With MACE-MPA-0+D3(BJ) (machine-learned potential), we obtain for HI₂Nd (P6₃/mmc) (strained +0.75% in shear between [11-20] and [0001]) a strain-induced change in total energy of 0.038 meV/atom and a shear stress of 0.054 GPa.

With BEEF-vdW, we obtain for CrB-type BNi an atomic volume of 8 Å^3/atom. In experiments on it, the volume is 8.02 Å³/atom (diffraction).

Calculations on Ti2GeN (P63/mmc) with DFT-PBEsol yield a wavenumber of the lowest-lying optical phonon at the Brillouin zone centre (negative if imaginary) of 97.84 1/cm.

Calculations on TaNiGe (P63mc) with DFT-PBEsol yield a ρ(300 K) of 44 μΩ-cm.

Calculations on KLi2Bi (R-3m) with PET-OMAD-S+D3(BJ) (machine-learned potential) yield a B0 of 17 GPa.

With HISS+SOC, we obtain for AtH₂Na₃ (I4/mmm) (+1% isotropic strain within the (001) plane) a theoretical Eg^dir of 4.277 eV.

Calculations on Sn2Ge4SiC (Fmm2) (+0.8% uniaxial strain along [001]) with DFT-HSE06 yield an atomic volume of 22 Å^3/atom.

With PET-OMat-S (machine-learned potential), we obtain for CrWPt2 (C2/m) an atomic volume of 15 Å^3/atom.